DFT results

KPbOF (F-43m) by r2SCAN, over all directions => mean electron mass 1.00 electron masses
triclinic sodium molybdenum sulfide (Na2Mo2S3) (P-1) by DFT (r2SCAN) => bulk modulus 41 GPa
dreyerite (VBiO4) by r2SCAN+U => density 6.26 g/cm³, energy above competing phases -56 meV/atom [expt.: density = 6.25 g/cm³ (dreyerite, X-ray)]
rhombohedral lithium hafnium telluride (Li2Hf3Te7) (R3) by r2SCAN+rVV10 => bulk modulus 30 GPa
hexagonal neodymium manganese silicide (Nd3MnSi5) (P-62m), neutral Mn monovacancy (V(Mn)), Mn-rich by DFT (r2SCAN) => defect formation energy 0.6 eV
trigonal Hf2TaW3 intermetallic (P-3m1) by DFT (r2SCAN) => net moment 0.0 μB per atom
orthorhombic manganese iron germanide (Mn3FeGe2) (Ibam), (010) surface plane by DFT (r2SCAN) (remark: on (010), O next to Mn, H to Ge) => barrier to splitting adsorbed H2O in r2SCAN 1.03 eV, barrier to splitting gaseous H2O in r2SCAN 0.45 eV, transition-state energy for splitting H2O in r2SCAN 0.45 eV
tetragonal Cu4LaCa4O8Cl2 (I4/mmm) by r2SCAN+rVV10 => largest atomic moment 0.38 μB, magnetisation 0.00 T, size of the spin polarisation at Fermi level 0.00 %, lead of parallel spins over the best other order -33 meV per magnetic atom
millerite (NiS) by DFT (r2SCAN) => largest atomic moment 0.64 μB, magnetisation 0.00 T, size of the spin polarisation at Fermi level 0.00 %, lead of parallel spins over the best other order -7 meV per magnetic atom [expt.: NiS (P63/mmc): ordered moment = 1.45 μB (powder, for Ni, 4.2 K, neutron diffraction)]
triclinic palladium hafnium zirconium oxide (PdHf4Zr3O16) (P1) by DFT (r2SCAN) => volume 12 Å³ per atom
Sm3BCN4 (Imm2) by DFT (r2SCAN) => energy of formation -1.4 eV per atom
rhombohedral thallium lead telluride (Tl2Pb2Te3) (R-3m) by DFT (r2SCAN) => volume 36 Å³ per atom
triclinic Mg16Sb8N23F (P1) by r2SCANh => calculated band gap with spin-orbit coupling 2.37 eV, density 4.38 g/cm³, energy above competing phases 30 meV/atom
YPd4Cu6Au2 (Cm), (100) surface by RPBE => adsorption energy of whole CO2 in RPBE -0.70 eV
monoclinic Cd2Si2AsP3 (C2) by DFT (r2SCAN) => density 4.26 g/cm³, energy above competing phases 3 meV/atom, cohesive energy 3.33 eV/atom
triclinic Ca4Ni4CrO28P7 (P1) by r2SCAN+U => density 3.66 g/cm³